Simulation summary

At the r²SCAN level, ZnMgLa$_2$Se$_5$ (space group Cmc2$_1$, no. 36) (remark: without LO-TO splitting) shows a maximum zone-center phonon frequency (no LO-TO splitting) of 261 1/cm.
At the r²SCAN+rVV10 level, Sr2GeS4 (space group Ama2) (remark: without LO-TO splitting) shows a maximum zone-center phonon frequency (no LO-TO splitting) of 397 1/cm.
According to r²SCAN, SnZnTeO$_6$ (space group P321, no. 150) (remark: without LO-TO splitting) has a maximum zone-center phonon frequency (no LO-TO splitting) of 794 1/cm.
According to r²SCAN, Cr$_2$Tl$_2$O$_7$ (space group P$\bar{1}$, no. 2) (remark: without LO-TO splitting) has a maximum zone-center phonon frequency (no LO-TO splitting) of 987 1/cm.
At the r²SCAN+rVV10 level, 2H-MoSe2 (space group P63/mmc) (remark: without LO-TO splitting) shows a maximum zone-center phonon frequency (no LO-TO splitting) of 355 1/cm. In experiments on MoSe2 (bilayer, P63/mmc), the highest zone-centre phonon is 354 cm⁻¹ (few layers, 2 layers, 4 K, near-resonant Raman).
At the r²SCAN level, KCaN$_3$H$_6$ (space group P2$_1$/c, no. 14) (remark: without LO-TO splitting) shows a maximum zone-center phonon frequency (no LO-TO splitting) of 3481 1/cm.
At the r²SCAN level, NiVP (space group Pnma, no. 62) (remark: without LO-TO splitting) shows a maximum zone-center phonon frequency (no LO-TO splitting) of 420 1/cm.
According to r²SCAN+rVV10, InScBa$_2$S$_5$ (space group Cmc2$_1$, no. 36) (remark: without LO-TO splitting) has a maximum zone-center phonon frequency (no LO-TO splitting) of 363 1/cm.
At the r²SCAN level, MnB$_2$H$_8$ (space group P$\bar{4}$n2, no. 118) (remark: without LO-TO splitting) shows a maximum zone-center phonon frequency (no LO-TO splitting) of 2431 1/cm.
According to r²SCAN, ZnIn2SnF6 (space group R-3) (remark: has imaginary modes; without LO-TO splitting) has a maximum zone-center phonon frequency (no LO-TO splitting) of 420 1/cm.
At the r²SCAN level, NdBO3 (space group Pnma) (remark: without LO-TO splitting) shows a maximum zone-center phonon frequency (no LO-TO splitting) of 1401 1/cm.
According to r²SCAN, Si64Se (space group P-43m) (remark: has imaginary modes; without LO-TO splitting) has a maximum zone-center phonon frequency (no LO-TO splitting) of 506 1/cm.
According to r²SCAN, AlSrGe (space group P$\bar{6}$m2, no. 187) (remark: without LO-TO splitting) has a maximum zone-center phonon frequency (no LO-TO splitting) of 359 1/cm.
According to r²SCAN, Ag$_2$BaGeS$_4$ (space group I222, no. 23) (remark: without LO-TO splitting) has a maximum zone-center phonon frequency (no LO-TO splitting) of 384 1/cm.
At the r²SCAN+rVV10 level, SnCaBa$_2$Te$_4$ (space group P2/m, no. 10) (remark: without LO-TO splitting) shows a maximum zone-center phonon frequency (no LO-TO splitting) of 173 1/cm.
At the r²SCAN+U level, SrFeTiP$_3$O$_{12}$ (space group R3c, no. 161) (remark: has imaginary modes; without LO-TO splitting) shows a maximum zone-center phonon frequency (no LO-TO splitting) of 1221 1/cm.